C4H8N3O3P (P21): theory against experiment

### Volume
| source | value | notes |
|---|---|---|
| r²SCAN+rVV10 | 9.17 Å³/atom | calculated |
| lab | 9.84 Å³/atom | 273 K, diffraction |